With GGA-PBE, we obtain for cubic pyrochlore yttrium pyrogermanate (+1.2% uniaxial strain along [111]) a hole conductivity effective mass (directional harmonic mean) of 1.671 mₑ, an E(ε) − E(0) of 1.202 meV/atom and a uniaxial stress (tension positive) of 3.013 GPa.

With PBE+D3, we obtain for monoclinic BeCd₂ZnSe₄ in Pm, monoclinic (+0.75% biaxial strain in the (100) plane) a hole conductivity effective mass (directional harmonic mean) of 0.276 mₑ.

With GFN1-xTB (tight binding), we obtain for hexagonal silicon carbide in P6̄m2, hexagonal (+2% uniaxial strain along [1-100], other dimensions held) (remark: doubtful) a hole conductivity effective mass (directional harmonic mean) of 1.777 mₑ. Experiment gives unstrained SiC (alpha, wurtzite, P63mc) a hole mass of 1 m_e (300 K).

With optB86b-vdW, we obtain for trigonal Mo₂Se₃Te in P3̄m1, trigonal a hole conductivity effective mass (directional harmonic mean) of 2.025 mₑ.

Calculations on trigonal Sc₂Ge₂Se₅ in P3̄m1, trigonal with optB88-vdW yield a hole conductivity effective mass (directional harmonic mean) of 0.510 mₑ.

Calculations on a sheet of YTeI (on the lattice of BiTeI) with PW91 yield a hole conductivity effective mass (directional harmonic mean) of 0.614 mₑ.

With GGA-PBEsol, we obtain for tetragonal CsScF₄ in I4̄m2, tetragonal (remark: doubtful) a hole conductivity effective mass (directional harmonic mean) of 5.001 mₑ.

Calculations on MgCo2O4 in Pmmn (-3.6% biaxial strain in the (100) plane, other dimensions held) with r2SCAN+rVV10 (remark: doubtful) yield a hole conductivity effective mass (directional harmonic mean) of 3.018 mₑ.

Calculations on trigonal LaLu₂ScO₆ in P3m1, trigonal with LDA (VWN) (remark: doubtful) yield a hole conductivity effective mass (directional harmonic mean) of 1.384 mₑ.

Calculations on α-cesium lead bromide with r2SCAN+D3(BJ) yield a hole conductivity effective mass (directional harmonic mean) of 0.168 mₑ. Experimentally, CsPbBr3 (Pnma) has a hole mass of 0.26 m_e (angle-resolved photoelectron spectroscopy).

Calculations on BaBeS4 in P21/c with GGA-PBE (remark: doubtful) yield a hole conductivity effective mass (directional harmonic mean) of 0.433 mₑ.

Calculations on CdCl2 in R-3m with r²SCAN (remark: doubtful) yield a hole conductivity effective mass (directional harmonic mean) of 1.309 mₑ.